Ag1 Ca2 (I4/mmm) was studied in PET-OMAD-S (machine-learned potential), where its θD from elastic constants equals 212.6 K.

Ge3 S3 Se1 Sn3 Te2 (P1) (P1-ordered, unlike-pair fraction 50%) was studied in PET-OMAD-S (machine-learned potential), where its θD from elastic constants equals 208.1 K.

Al1 Ca2 Ga3 Zn4 (C222) was studied in r²SCAN, where its θD from elastic constants equals 332.8 K.

Within r²SCAN, Ir1 K1 Se2 (P3̄m1) is found to have a θD from elastic constants of 266.1 K.

Within GGA-PBEsol, K2GeF6 (Fm-3m) is found to have a θD from elastic constants of 225.5 K.

Within AM05, As1 Bi1 Zr2 (R3̄m) is found to have a θD from elastic constants of 287.2 K.

Al2 Ga2 N1 P3 (Cm) was studied in PET-OMat-S (machine-learned potential), where its θD from elastic constants equals 497.9 K.

Hf1 Li4 S4 (I4̄2m) was studied in r²SCAN, where its θD from elastic constants equals 270.9 K.

Within vdW-DF-cx, In1 Pd2 Zr1 (P4/mmm) is found to have a θD from elastic constants of 249.1 K. As measured, In1 Pd2 Zr1 (Heusler, Fm-3m) has a Debye temperature of 236 K (ceramic, calorimetric, specific heat).

In2 Ni2 Sr1 (C2/m) was studied in HSE, where its θD from elastic constants equals 238.7 K.

Pt2NiZn (I4/mmm) (spins ferromagnetic) was studied in GGA-PBEsol, where its θD from elastic constants equals 315.8 K.

Within GFN1-xTB (tight binding), S8 Sn1 Ti2 Zr1 (C2/m) is found to have a θD from elastic constants of 274.4 K.

In2Al4As5Sb (P3m1) was studied in GGA-PBEsol, where its θD from elastic constants equals 298.9 K.

Within GGA-PBEsol, Ta1 Ti1 W5 (Fmm2) is found to have a θD from elastic constants of 342.1 K.

Al5 Pd3 (Pmmm) was studied in GGA-PBEsol, where its θD from elastic constants equals 367.1 K.

Ge5 Si3 (P4̄m2) was studied in GGA-PBEsol, where its θD from elastic constants equals 418.6 K.

Within r²SCAN, O5 Pd2 Y2 (P4₂/m) is found to have a θD from elastic constants of 386.7 K.

Within r²SCAN, Mg2 N3 Nb1 (C2/c) (using the Mg₂SbN₃ cell parameters) is found to have a θD from elastic constants of 603.0 K.

Within r²SCAN, N1 O2 Pb1 Ta1 (P4/mmm) (using the BaTaNO₂ cell parameters) is found to have a θD from elastic constants of 442.6 K.

Within MACE-MPA-0 (machine-learned potential), Cd2 Co1 V1 (P4/mmm) is found to have a θD from elastic constants of 297.0 K.

cassiterite (SnO₂) was studied in SevenNet-0 (machine-learned potential), where its θD from elastic constants equals 488.5 K. In experiments on it, the Debye temperature is 554.8 K (rutile, 298 K, from elastic constants, Hill average of measured single-crystal constants).

Within GGA-PBEsol, Ge2 Ni1 Pt1 Zr2 (R3m) is found to have a θD from elastic constants of 359.8 K.

Within GGA-PBEsol, Ni1 Pt6 Ru1 (P4/mmm) (using the RuIr₆Ni cell parameters) is found to have a θD from elastic constants of 353.8 K.

LaPt (P63/mmc) was studied in HSE, where its θD from elastic constants equals 164.4 K.